As measured, NaBaBi (P-62m) has a volume of 36.16 Å³/atom (diffraction). HSE06 predicts that hexagonal Na-Ba-Bi compound NaBaBi (P-62m, no. 189) has a mean atomic volume of 37.1 Å3/atom.

r2SCAN+rVV10 predicts that tetragonal LiMgN (lithium magnesium nitride) (P4/nmm, no. 129) has a formation energy per atom of -0.71 eV atom⁻¹.

r2SCAN+rVV10 predicts that monoclinic platinum rhodium oxide PtRh2O4 (P2/m, no. 10) has a mean atomic volume of 11.2 Å3/atom.

r²SCAN gives monoclinic BaLaCuGaO5 (Cc, no. 9) a maximum altermagnetic spin splitting of 0.06 eV, an average altermagnetic spin splitting of 0.006 eV and a stabilization energy of the best altermagnetic state over the best non-altermagnetic state of 0.1 meV per magnetic atom.

HSE06 predicts that rhombohedral lithium copper hafnium sulfide Li2Cu2HfS4 (R-3m, no. 166) has a theoretical band gap Eg of 0.00 eV.

r²SCAN predicts that Ca3As4 (Pbam) has a formation energy per atom of -1.04 eV atom⁻¹.

r²SCAN predicts that orthorhombic uranium tungsten boride UWB4 (Cmmm, no. 65) has a mean atomic volume of 10.6 Å3/atom.

r2SCAN+rVV10 predicts that monoclinic strontium europium bismuth oxide Sr2EuBiO3 (C2, no. 5) has a mean atomic volume of 27.7 Å3/atom.

As measured, BeO (alpha, P63mc) has an electronic permittivity of 3 (300 K, approximate). r²SCAN predicts that cubic BeO (beryllia) (Pm-3n, no. 223) has a clamped-ion permittivity ε∞ computed with the r2SCAN functional of 2.61.

r²SCAN predicts that orthorhombic copper gold telluride CuAuTe2 (Pmm2, no. 25) has a formation energy per atom of 0.01 eV atom⁻¹.

r²SCAN gives hexagonal Gd-Pd-Tl compound GdPdTl (P-62m, no. 189) a formation energy per atom of -0.69 eV atom⁻¹.

r²SCAN gives monoclinic hafnium iron silicide Hf2FeSi2 (C2/m, no. 12) a net magnetic moment μ of 0.00 μB per atom.

r2SCAN+rVV10 predicts that rhombohedral ReOs3Si3As (R3, no. 146) has a net magnetic moment μ of 0.00 μB per atom.

r2SCAN+U+rVV10 gives tetragonal vanadium molybdenum fluoride VMoF6 (P4/mmm, no. 123) a ρ of 3.41 g cm⁻³.

r2SCAN+rVV10 predicts that monoclinic cesium aluminum fluoride CsAl3F10 (C2/m, no. 12) has a theoretical direct band gap of 7.47 eV.

GGA-PBE gives trigonal TiSe2 (titanium diselenide) (P-3m1, no. 164) a formation energy per atom of -1.12 eV atom⁻¹.

r²SCAN gives orthorhombic Cr3ReO6F2 (Cmmm, no. 65) a net magnetic moment μ of 0.00 μB per atom.

HSE06+D3 gives monoclinic TlCuPdPtO4 (C2/m, no. 12) a theoretical band gap Eg of 1.80 eV.

r2SCAN+rVV10 gives triclinic thallium silver copper telluride TlAg2CuTe2 (P-1, no. 2) a formation energy per atom of -0.14 eV atom⁻¹.

r2SCAN+D4 gives monoclinic H6Si2O (P21, no. 4) a theoretical band gap Eg of 5.50 eV.

r²SCAN gives MgZr2N (R-3m) a formation energy per atom of -0.97 eV atom⁻¹.

r²SCAN gives orthorhombic barium manganese zinc phosphide Ba2Mn3ZnP4 (C222, no. 21) a net magnetic moment μ of 0.50 μB per atom.

r²SCAN gives tetragonal lithium gallium vanadium oxide Li2GaVO4 (I-4m2, no. 119) a maximum on-site magnetic moment of 1.54 μB, a saturation magnetic polarisation Js of 0.33 T, an abs(P(EF)) of 100 % and a min(E_non-FM) − EFM of 5.1 meV per magnetic atom.

Experimentally, PdHg (P4/mmm) has a volume of 16.95 Å³/atom (diffraction). r²SCAN predicts that tetragonal Pd-Hg compound PdHg (I41/amd, no. 141) has a mean atomic volume of 17.6 Å3/atom.

r2SCAN+U predicts that BeFe2O4 (Pnma) has a formation energy per atom of -2.06 eV atom⁻¹.

r2SCAN+rVV10 gives tetragonal NeVOF2 (P4mm, no. 99) a maximum on-site magnetic moment of 0.72 μB, a saturation magnetic polarisation Js of 0.00 T and a min(E_non-FM) − EFM of -29.1 meV per magnetic atom.

r2SCAN+U gives orthorhombic lithium chromium technetium oxide LiCrTcO4 (Pmma, no. 51) a formation energy per atom of -2.13 eV atom⁻¹.

HSE06 gives monoclinic NaEr(PO4)F (C2/m, no. 12) (remark: 4f levels left out) a theoretical band gap Eg of 7.73 eV.

r2SCAN+U predicts that monoclinic NiTa2O6 (nickel tantalate) (P21/c, no. 14) has a formation energy per atom of -2.78 eV atom⁻¹.

r2SCAN+D4 gives triclinic CN2S2Cl2 (P-1, no. 2) a net magnetic moment μ of 0.00 μB per atom.

rev-vdW-DF2 gives Li2ZrN2 (P-3m1) a formation energy per atom of -1.28 eV atom⁻¹.

When RbTiI3 (P63cm) is measured, the volume is 38.58 Å³/atom (diffraction). r2SCAN+U gives orthorhombic rubidium titanium iodide RbTiI3 (Pnma, no. 62) a mean atomic volume of 40.9 Å3/atom.